{"compound": "BeMgSe2", "space_group": "I-42d, #122", "method": "Boltzmann equation in the hybrid HSE06", "share of the lattice thermal conductivity that is tunnelling between modes at 300 K by the Boltzmann equation in HSE06 [%]": 0.75, "ratio of the best direction's lattice thermal conductivity to the worst's at 300 K by the Boltzmann equation in HSE06": 1.16, "lattice thermal conductivity in its worst direction at 300 K by the Boltzmann equation in HSE06 [W/(m K)]": 17.32, "mean width of the phonons, as a share of their frequency, at 300 K by the Boltzmann equation in HSE06 [%]": 0.59, "mean lattice thermal conductivity at 300 K by the Boltzmann equation in HSE06 [W/(m K)]": 19.14, "mean lattice thermal conductivity in HSE06 at 300 K in grains of 20 nm [W/(m K)]": 4.17}
{"compound": "Sc2TiO5", "space_group": "Cmc21", "system": "temperature: 300", "method": "Boltzmann equation in PET-MAD, on a structure that the potential relaxed and DFT didn't", "mean lattice thermal conductivity at 300 K by the Boltzmann equation in a learned potential [W/(m K)]": 6.70, "lattice thermal conductivity in its best direction at 300 K by the Boltzmann equation in a learned potential [W/(m K)]": 7.95, "lattice thermal conductivity in its worst direction at 300 K by the Boltzmann equation in a learned potential [W/(m K)]": 6.07, "ratio of the best direction's lattice thermal conductivity to the worst's at 300 K by the Boltzmann equation in a learned potential": 1.31, "mean lattice thermal conductivity with one isotope of each element at 300 K by the Boltzmann equation in a learned potential [W/(m K)]": 6.70, "mean width of the phonons, as a share of their frequency, at 300 K by the Boltzmann equation in a learned potential [%]": 2.78}
{"compound": "Al2SiTe", "space_group": "Pna21, #33", "system": "temperature: 300", "method": "Boltzmann equation in r²SCAN+rVV10", "mean lattice thermal conductivity in r2SCAN with dispersion forces at 300 K [W/(m K)]": 12.1, "lattice thermal conductivity in its worst direction at 300 K by the Boltzmann equation in r2SCAN [W/(m K)]": 11.16, "ratio of the best direction's lattice thermal conductivity to the worst's at 300 K by the Boltzmann equation in r2SCAN": 1.15, "mean width of the phonons, as a share of their frequency, at 300 K by the Boltzmann equation in r2SCAN [%]": 0.75, "share of the lattice thermal conductivity that is tunnelling between modes at 300 K by the Boltzmann equation in r2SCAN [%]": 0.74}
{"compound": "Zr3O", "space_group": "Cmmm", "system": "(100) surface", "method": "r2SCAN meta-GGA", "surface energy [J/m²]": 1.86}
{"compound": "Zn2GeSiN4", "space_group": "P21", "method": "r2SCAN meta-GGA", "lattice thermal conductivity in its best direction at 300 K by the Boltzmann equation in r2SCAN [W/(m K)]": 53.07}
{"compound": "V2NaO4", "space_group": "Pmmn, #59", "method": "r²SCAN, Reuss's bound at 300 K", "Reuss bulk modulus at 300 K by r2SCAN [GPa]": 70.8}
{"compound": "GeS2", "space_group": "I-42d, #122", "method": "r2SCAN meta-GGA", "largest coupling of a longitudinal thickness vibration [%]": 0.1, "largest longitudinal piezoelectric strain coefficient [pC/N]": 2.3, "largest longitudinal piezoelectric stress coefficient [C/m²]": 0.06, "largest transverse coefficient e31,f of a clamped film [C/m²]": 0.16, "largest longitudinal piezoelectric voltage coefficient [mV m/N]": 32.3, "largest harvesting figure e31,f²/ε [GPa]": 0.3}
{"compound": "Cr3AlMg2S8", "space_group": "R-3m, #166", "method": "Boltzmann equation in r²SCAN", "share of the lattice thermal conductivity that is tunnelling between modes at 300 K by the Boltzmann equation in r2SCAN [%]": 1.62, "mean width of the phonons, as a share of their frequency, in r2SCAN at 300 K [%]": 0.6}
{"compound": "Nd3GaO6", "space_group": "Cmc21", "lab value": "volume = 14.77 Å³/atom (diffraction)", "method": "r2SCAN meta-GGA", "volume [Å³ per atom]": 14.9}
{"compound": "Bi2O2S", "space_group": "Pnnm, #58", "method": "perturbation theory (r²SCAN)", "electronic permittivity, as AMSET was given it": 9.5}
{"compound": "Zn17Yb2", "space_group": "R-3m, #166", "method": "r2SCAN meta-GGA", "calculated band gap [eV]": 0.00}
{"compound": "LiCaBi", "space_group": "Pnma", "method": "HSE06 hybrid DFT", "calculated band gap [eV]": 1.08}
{"compound": "wolframite-type WNiO4", "method": "HSE06, on the structure from r²SCAN+U, of the electrons alone, at long wavelengths", "birefringence": 0.129, "refractive index": 2.223}
{"compound": "Rb2SiS3", "space_group": "C2/m, #12", "method": "HSE06 hybrid DFT", "calculated band gap [eV]": 3.93}
{"compound": "ordered Hf0.75Zr0.25O2", "space_group": "P2, #3", "method": "r²SCAN with the gap of HSE06, with independent particles", "film's extinction coefficient k at 193 nm": 0.03, "film's refractive index n at 193 nm": 2.76}
{"compound": "AlZr4Ge", "space_group": "I422, #97", "method": "anisotropic Eliashberg theory in r²SCAN", "superconducting temperature by anisotropic Eliashberg theory in r2SCAN, with any correction for spin-orbit coupling [K]": 0.4}